C₃H₃IO₂ in Cmce, external pressure of 0.5 GPa
functional: SevenNet-0+D3(BJ) (machine-learned potential)
volume: 12.5 Å³ per atom
observed: C3H3IO2 (Cmce) at ambient pressure: volume 13.97 Å³/atom (213 K, diffraction)

TaTi3V6W2 in R-3m, R-3m order with 12% unlike pairs
functional: DFT-r2SCAN
volume: 15.4 Å³ per atom

Ir2 Ti1 Y1 Zr1 in I4̄m2
functional: TM
volume: 20.4 Å³ per atom

Ba1 In2 in P6/mmm
functional: SevenNet-l3i5 (machine-learned potential)
volume: 34.7 Å³ per atom

B1 LiH
functional: DFT-PBEsol
remark: doubtful
volume: 7.9 Å³ per atom
observed: volume 8.16 Å³/atom (diffraction)

Pt1 S1 Te1 in F4̄3m
functional: DFT-PBEsol
volume: 24.7 Å³ per atom

Li1 O8 in Cm
functional: DFT-PBEsol
volume: 10.3 Å³ per atom

As1 In4 P2 Sb1 in P3m1
functional: DFT-PBEsol
volume: 28.3 Å³ per atom

Mo1 Ta1 V8 in C2/m
functional: MACE-MPA-0 (machine-learned potential)
volume: 14.1 Å³ per atom

Ac1 Bi1 Cd2 O6 in R3, R3 atomic arrangement with 50% mixed pairs
functional: DFT-r2SCAN
volume: 14.7 Å³ per atom

Ba1 O3 Zr1 in R3̄
functional: PET-OMat-S (machine-learned potential)
volume: 16.8 Å³ per atom
observed: Ba1 O3 Zr1 (Pm-3m): volume 14.73 Å³/atom (diffraction)

Li1 Ni5 in R32
functional: DFT-r2SCAN
volume: 10.5 Å³ per atom

Ge1 Hf1 Nb1 Ti1 in P4mm
functional: DFT-PBEsol
volume: 17.2 Å³ per atom

Ba2 Ca2 Cu1 Zn1 in Amm2
functional: DFT-r2SCAN
volume: 37.9 Å³ per atom

Ir1 Pt1 Ti6 in Pm3̄
functional: DFT-PBEsol
volume: 15.3 Å³ per atom

ordered AlP₀.₄Sb₀.₆ in Imm2
functional: MACE-MPA-0 (machine-learned potential)
volume: 25.7 Å³ per atom